First-principles data

At the r2SCAN+rVV10 level, monoclinic Cu$_{2}$Mg$_{7}$O$_{10}$ (C2/m, #12) shows a volume of 9.5 Å³ per atom. According to the RPA on formation and cohesion (on PBE's orbitals), ZrPtSn (F-43m) has a formation energy by the RPA of -1.13 eV per atom. At the r2SCAN+rVV10 level, monoclinic NbTeSCl$_{2}$ (Cm, #8) shows a calculated excess of a free layer's least direct gap over its band gap of 0.00 eV, a depth of a free layer's highest filled level below the vacuum's of 5.48 eV, a step in the vacuum level across a free layer of 0.72 eV, a calculated excess of a free layer's band gap over the crystal's of 0.42 eV and a net moment of a free layer of 0 μB per nm². According to r²SCAN, tetragonal Zr$_{5}$Ta$_{3}$N$_{4}$ (P4mm, #99) has a density of 9.93 g/cm³, an energy above competing phases of 21 meV/atom, a cohesive energy of 7.26 eV/atom and a states at Fermi level of 0.44 per eV per atom. According to r2SCAN+U, orthorhombic Ca$_{3}$Fe$_{2}$O$_{5}$Cl$_{2}$ (Imm2, #44) has a largest atomic moment of 3.78 μB, a magnetisation of 0.00 T and a lead of parallel spins over the best other order of -309 meV per magnetic atom. According to HSE06, rhombohedral Li$_{2}$MnVF$_{6}$ (R3, #146) has a band gap by HSE06 of 3.94 eV. At the G0W0 from r2SCAN (with r2SCAN's spin-orbit coupling added) level, CsTl3F4 (Pm) shows a calculated least direct gap by G0W0 with spin-orbit coupling of 5.39 eV and a calculated excess of the least direct gap over the band gap by G0W0 with spin-orbit coupling of 0.31 eV. According to PBE, rhombohedral KNbO$_{3}$ (R3m, #160) has a calculated band gap of 2.50 eV. According to HSE06, HfTi2N3Br3 (Pmmn) has a calculated band gap of 1.48 eV. At the r²SCAN level, tetragonal EuIr$_{2}$P$_{2}$ (P4/nmm, #129) shows a shear modulus of 82 GPa and a Young's modulus of 214 GPa. According to r2SCAN+U+rVV10, rokühnite (FeCl$_{2}$·2H$_{2}$O) has a volume of 12.1 Å³ per atom. In the lab, it shows a volume of 12.57 Å³/atom (diffraction). At the r²SCAN level, YRhPtSi2 (P4/nmm) shows an energy above competing phases of -12 meV/atom and a states at Fermi level of 0.30 per eV per atom. At the LDA level, orthorhombic ZrP$_{2}$ (Pnma, #62) shows a density of 5.31 g/cm³ and a states at Fermi level of 0.15 per eV per atom. Measurements on ZrP2 (Pnma) find a density of 5.098 g/cm³ (X-ray). At the r2SCAN+rVV10 level, monoclinic Rb$_{4}$Mn$_{7}$As$_{6}$ (C2, #5) (remark: the magnetic order is undecided) shows a largest atomic moment of 4.12 μB and a magnetisation of 0.00 T. According to r2SCAN+D4, triclinic (C$_{4}$N$_{2}$Cl$_{4}$)(Cl$_{2}$)$_{2}$ (P-1, #2) has a formation energy of -0.08 eV per atom. At the HSEsol level, rhombohedral Mg$_{4}$CdS$_{5}$ (R-3m, #166) shows a calculated band gap of 2.89 eV. According to r²SCAN, rhombohedral EuTaCN (R3m, #160) has a formation energy of -0.87 eV per atom. According to r²SCAN, Sr2HfGeO6 (C2/m) has an electronic permittivity by r2SCAN of 4.01. According to r²SCAN, tetragonal VSbO$_{4}$ (I4$_{1}$md, #109) has a volume of 11.0 Å³ per atom. At the r²SCAN level, Cr2NCl (Pna21) shows a density of 3.72 g/cm³, a cohesive energy of 3.80 eV/atom and a states at Fermi level of 0.197 per eV per atom. According to LDA, rhombohedral SrCu$_{4}$As$_{2}$ (R-3m, #166) has a density of 7.38 g/cm³ and a states at Fermi level of 0.27 per eV per atom. At the r²SCAN level, orthorhombic ZrPdH$_{3}$ (Cmcm, #63) shows a volume of 9.1 Å³ per atom. At the PBE level, trigonal I (P3$_{1}$21, #152) shows a volume of 47.9 Å³ per atom. In the lab, I (Cmce) shows a volume of 41.15 Å³/atom (100 K, diffraction). According to r²SCAN, TbFeO3 (R3c) has a formation energy of -2.78 eV per atom. In experiments on TbFeO3 (Pnma), the formation enthalpy is -1384 kJ/mol (compiled experimental thermochemistry). According to r²SCAN, tetragonal BaLuF$_{5}$ (I4/mcm, #140) has a volume of 13.8 Å³ per atom. At the r²SCAN level, α-VIr (Cmmm, #65) shows a formation energy of -0.61 eV per atom. At the BEEF-vdW against the same mixture level, tetragonal Li$_{3}$FeSe$_{2}$I$_{2}$ (P-4m2, #115) (compare: mixture) shows an energy in BEEF-vdW above the mixture of its competing phases of 16 meV per atom. At the r²SCAN level, monoclinic LiCoF$_{4}$ (Cc, #9) shows a largest atomic moment of 3.01 μB, a magnetisation of 0.00 T and a lead of parallel spins over the best other order of -40.3 meV per magnetic atom. Experimentally, LiCoF4 (P21/c) has an ordered moment of 3.62 μB (for Co, 2 K, neutron powder diffraction). According to r2SCANh, trigonal LuZr$_{2}$O$_{5}$F (P3m1, #156) has a formation energy of -3.84 eV per atom. At the r2SCAN+D3 level, trigonal CuScS$_{2}$ (P3m1, #156) shows a net magnetic moment of 0.00 μB per atom. At the r²SCAN level, tetragonal La$_{2}$MnAlO$_{6}$ (I4/mmm, #139) shows a density of 6.63 g/cm³, an energy above competing phases of 60 meV/atom and a cohesive energy of 6.43 eV/atom. According to r²SCAN, cubic Tl$_{3}$PS$_{4}$ (I-43m, #217) has a mass that the first step takes up as O2 of 6.2 %.